1. C15 LaAl<sub>2</sub>: r2SCAN+D4 bulk modulus 72 GPa [experimental value: bulk modulus = 69 GPa]
2. Sr(NO<sub>3</sub>)<sub>2</sub> in Pa-3, #205: LAK bulk modulus 36 GPa [experimental value: bulk modulus = 33.7 GPa (at 293 K)]
3. NaCl-type LiBr: r²SCAN bulk modulus 28 GPa [experimental value: bulk modulus = 23.8 GPa (rocksalt, 293 K)]
4. Ti<sub>2</sub>SnC MAX phase: rev-vdW-DF2 bulk modulus 143 GPa [experimental value: bulk modulus = 152 GPa (211 MAX phase, hexagonal, powder, 300 K, high-pressure synchrotron XRD in DAC)]
5. chlorargyrite (AgCl): LDA bulk modulus 70 GPa [experimental value: bulk modulus = 44 GPa]
6. eulytine-type Bi<sub>4</sub>Ge<sub>3</sub>O<sub>12</sub>: PBE0 bulk modulus 50 GPa
7. rock-salt KBr in Fm-3m: revPBE+D3 bulk modulus 14 GPa [experimental value: bulk modulus = 15.55 GPa (298 K, adiabatic)]
8. half-Heusler TiNiSn: PET-MAD, Reuss's bound at 300 K, on a structure that the potential relaxed and DFT didn't bulk modulus 116 GPa [experimental value: bulk modulus = 124.9 GPa]
9. NaBH4 in P42/nmc: revTPSS bulk modulus 19 GPa [experimental value: bulk modulus = 22.2 GPa (tetragonal)]
10. Lu in P63/mmc: r²SCAN bulk modulus 48 GPa [experimental value: bulk modulus = 47.6 GPa (hcp)]
11. hcp Hf in P6<sub>3</sub>/mmc, #194: r²SCAN bulk modulus 111 GPa [experimental value: bulk modulus = 109 GPa (hcp, polycrystal, 298 K)]
12. spherocobaltite (CoCO<sub>3</sub>): PET-OMat, Reuss's bound at 300 K, on a structure that the potential relaxed and DFT didn't bulk modulus 106 GPa [experimental value: bulk modulus = 125 GPa]
13. Ni3Sn4 in C2/m: OFR2 bulk modulus 116 GPa
14. zinc-blende AlP: PBEsol, Reuss's bound at 300 K, on the crystal relaxed again in that bulk modulus 85 GPa [experimental value: bulk modulus = 95 GPa]
15. InAs: AM05 bulk modulus 53 GPa [experimental value: bulk modulus = 57.9 GPa (zincblende)]
16. TbN in Fm-3m, #225: SCAN bulk modulus 178 GPa [experimental value: bulk modulus = 176 GPa (high-pressure X-ray powder diffraction to 43 GPa)]